DFT results

| Formula | Space group | measured | Theory | Average volume per atom [Å^3/atom] |
|---|---|---|---|---|
| orthorhombic AlAgSr | Pnma | - | DFT (r2SCAN) | 24.7 |
| triclinic Au₅Bi₂F₂₁ | P1̄ | Au5Bi2F21 (P41212): volume 15.46 Å³/atom (diffraction) | DFT (r2SCAN) | 15.6 |
| tetragonal MnSr₂F₆ | P4₂/mnm | - | r2SCAN+U | 17.1 |
| trigonal UNa₂Rb₃F₉ | P3̄m1 | - | r2SCAN+U | 18.1 |
| monoclinic NiPbLi₄O₆ | C2 | - | r2SCAN+U | 9.5 |
| C18H11ClN2S | P-1 | - | r2SCAN+rVV10 | 10.8 |
| monoclinic nickel metaborate | C2/c | - | r2SCAN+U | 7.7 |
| trigonal Bi₇Pd₁₂Ba₂ | P3̄ | - | DFT (r2SCAN) | 22.2 |
| orthorhombic AgSrSi₂ | Cmcm | - | DFT (r2SCAN) | 21.2 |
| rhombohedral C₁₈H₄₈Si₄Sn | R3 | - | r2SCAN+rVV10 | 9.2 |
| orthorhombic Rb₂SeOF₄ | Cmcm | - | DFT (r2SCAN) | 18.1 |
| hexagonal V₂Nb₃Si₃ | P6₃/mcm | - | DFT (r2SCAN) | 14.7 |
| orthorhombic PtLu₂ | Pnma | - | DFT (r2SCAN) | 23.1 |
| monoclinic Zn₃IrNi₆ | P2₁/m | - | DFT (r2SCAN) | 11.5 |
| InAlCl6 | C2 | - | r2SCAN+rVV10 | 24.2 |
| tetragonal AuVZr₂ | P4/mmm | - | DFT (r2SCAN) | 19.4 |
| hcp krypton | P6₃/mmc | - | r2SCAN+rVV10 | 43.4 |
| Na3RuCl7 | Cm | - | r2SCAN+rVV10 | 26.9 |
| monoclinic RbC₂AsO₆ | C2/c | - | DFT (r2SCAN) | 16.0 |
| monoclinic La₄SbAs₂Te | P2/m | - | r2SCAN+rVV10 | 31.7 |
| triclinic Au₇Ag₄Pd | P1̄ | - | DFT (r2SCAN) | 17.2 |
| tetragonal Ni₉Ti₂Si | P4/mmm | - | DFT (r2SCAN) | 11.1 |
| hexagonal Ag₆YLa₂ | P6/mmm | - | DFT (r2SCAN) | 23.7 |
| monoclinic MnAg₂SrBr₈ | P2/m | - | r2SCAN+U+rVV10 | 28.9 |
| orthorhombic GaNi₂Ca₂C | Immm | - | DFT (r2SCAN) | 17.8 |
| monoclinic Rh₂La₂Ge | C2/c | - | DFT (r2SCAN) | 21.9 |
| tetragonal Pd₁₂FeMg₃ | P4/mmm | - | DFT (r2SCAN) | 15.0 |
| triclinic Cr₂Mo₂V₅ | P1̄ | - | DFT (r2SCAN) | 13.5 |
| orthorhombic Sn₄PtRhSr₂ | Amm2 | - | DFT (r2SCAN) | 24.9 |
| monoclinic Hg₂AgBr₆ | C2/c | - | r2SCAN+rVV10 | 30.2 |
| Ti3PbC2 | P63/mmc | - | DFT (r2SCAN) | 13.7 |
| tetragonal AuPt₆Mn | P4/mmm | - | DFT (r2SCAN) | 15.4 |